Q: What does HSEsol give for a thin (11-20)-oriented layer of LuScSbBi (about 9 Å thick, with As for the outermost Bi)?
A: The calculated direct band gap is 1.016 eV.

Task: estimate the GGA-PBE result for lutetium incorporated on the calcium sublattice (LuCa) in SrCaF4 (space group No. 123) (1 in 4) (remark: doubtful).
Answer: total spin moment per cell 0.111 Bohr magnetons and largest on-site spin moment 0.003 Bohr magnetons

Q: What does GGA-PBEsol give for silicon incorporated on the arsenic sublattice (SiAs) in ThCr2Si2-type BaRu2As2 (1 in 10)?
A: The DOS within ~0.4 eV of E_F is 0.404 states/eV per atom.

Task: estimate the PET-OMat-S (machine-learned potential) result for Ga2AlPAs2 (space group No. 119).
Answer: volume per atom 22.7 Å³ per atom

Task: estimate the GGA-PBEsol result for neutral tin on the selenium site (SnSe) (next to 2 Sn and 1 Zr) in a sheet of Sn2ZrPtS4Se4 (36-atom cell) (remark: doubtful).
Answer: E_vac − E_F 4.86 eV

Task: estimate the LDA result for a free-standing 2D crystal of TiSnS4 (space group No. 10) (1 layer).
Answer: DOS within ~0.2 eV of E_F 0.160 states/eV per atom

Q: What does PBE+D3(BJ) give for HfSnS3Se (space group No. 156)?
A: The calculated max. energy gap near E_F is 0.449 eV and the calculated energy gap between occupied and unoccupied states is 0.449 eV.

Q: What does GGA-PBEsol give for the (010) surface of MgZn3O4 (space group Cm) (8.1 Å film)?
A: The ionization energy is 5.90 eV.

Task: estimate the HSE06@PBE result for InGa3N4 (space group P3m1).
Answer: calculated electronic band gap 1.88 eV
Measurements on InGa3N4 (alloy, P63mc) find a band gap of 2.55 eV (film, 105 nm, 295 K, optical transmission).

Task: estimate the LDA result for ScAl2Ga3As6 (space group No. 157).
Answer: electron effective mass m* 0.08 m0

Q: What does GGA-PBE give for germanium incorporated on the silicon sublattice (GeSi) (next to 3 Hf, 2 Si and 4 Ti) in HfTiSi2 (space group No. 31) (1 in 16)?
A: The DOS within ~0.4 eV of E_F is 0.359 states/eV per atom.

Q: What does LDA give for the (110) surface of zinc-blende CdSe (space group F-43m) (8.8 Å film) (remark: doubtful: it includes the strain energy of another functional's geometry)?
A: The surface energy γ is 0.41 J m⁻².